crystal & symmetry & system & functional & remark & average volume per atom [Å3/atom] & observed \\
\hline
AgAuAl2 & P-1 & 2 + 2 superlattice & HSE06 & - & 17 & - \\
GdYIn2Al4 & P4/mmm & 1 + 1 superlattice & HSE06 & - & 21 & - \\
Li2AgSb (lithium silver antimonide) & F-43m & - & PET-MAD-S 1.6 (machine-learned potential) & - & 18 & volume 17.83 Å³/atom (diffraction) \\
CoAuCuIn & P42/mmc & - & PBEsol & not the ground state; doubtful & 14 & - \\
Ga2AsP & Pmc21 & 1 + 1 superlattice & r2SCAN & - & 21 & - \\
Al2SbAs & Cmmm & superlattice with 1/1 periodicity & PBEsol & - & 27 & - \\
cubic Laves phase TiCo2 & - & - & LDA & - & 11 & volume 12.55 Å³/atom (diffraction) \\
Eu2HFCl2 & P21/m & superlattice with 2/2 periodicity & r2SCAN & - & 19 & - \\
U2SOTe2 & P-4m2 & superlattice with 1/1 periodicity & r2SCAN & - & 23 & - \\
L12 CoPt3 & - & - & r2SCAN & - & 15 & volume 14.06 Å³/atom (diffraction) \\
Ti2CoRhCu2 intermetallic & C2/m & superlattice with 2/2 periodicity & PBEsol & - & 13 & - \\
ScCoC2 (scandium cobalt carbide) & Amm2 & - & MACE-MPA-0 (machine-learned potential) & - & 11 & - \\
CrRu2ZnGa & Pmmn & 2 + 2 superlattice & r2SCAN & - & 13 & - \\
FeRuAlP (iron ruthenium aluminum phosphide) & Pmm2 & superlattice with 1/1 periodicity & HSE06 & doubtful: the cell isn't fully relaxed & 14 & - \\
CaMgLa2Ga8 intermetallic & P-4m2 & superlattice with 2/2 periodicity & PBEsol & - & 20 & - \\
MoTaO4 (molybdenum tantalum oxide) & P2/m & - & rev-vdW-DF2 & - & 13 & - \\
Ni2GaSnAl intermetallic & P2/c & superlattice with 2/2 periodicity & PBEsol & - & 15 & - \\
SbInO3 & R3c & - & PBEsol & - & 15 & - \\
Ti2CrWMn2 & P4mm & 1 + 1 superlattice & optB86b-vdW & - & 13 & - \\
hexagonal lanthanum oxide & - & - & HSE06 & - & 16 & La2O3 (Ia-3): volume 18.62 Å³/atom (diffraction) \\
rhombohedral cesium germanium iodide & - & - & PBEsol & doubtful: the k-mesh, or the interpolation on it, may be too coarse & 41 & volume 42.79 Å³/atom (293 K, diffraction) \\
Ti3Sn intermetallic & Pm-3m & - & MACE-MPA-0 (machine-learned potential) & - & 18 & - \\
Fe4PtNi intermetallic & P6/mmm & - & PET-OMat-S (machine-learned potential) & - & 11 & - \\
Mn10FeCo intermetallic & Cmmm & superlattice with 1/1 periodicity & MACE-MPA-0 (machine-learned potential) & - & 11 & - \\
columbite titanium dioxide & - & - & rigid-ion Morse (force field) & - & 10 & TiO2 (P42/mnm): volume 10.41 Å³/atom (diffraction) \\
NiPdB (nickel palladium boride) & P4/nbm & superlattice with 2/2 periodicity & HSE06 & - & 10 & - \\
La2Au2AlInGa4 & Pmm2 & superlattice with 1/1 periodicity & HSE06 & - & 21 & - \\
AgHgAlGaO4 & P-6m2 & superlattice with 2/2 periodicity & SevenNet-l3i5 (machine-learned potential) & - & 13 & - \\
Zn2In2As2SeS & Pm & superlattice with 1/1 periodicity & r2SCAN & - & 25 & - \\
CsBiTe2 (cesium bismuth telluride) & R3m & - & PBEsol & - & 40 & - \\
Mg3ZnSeSTe2 & Pm & superlattice with 2/2 periodicity & r2SCAN & - & 28 & - \\
ZnSnGePBi & P1 & - & PET-MAD-S 1.6 (machine-learned potential) & - & 25 & - \\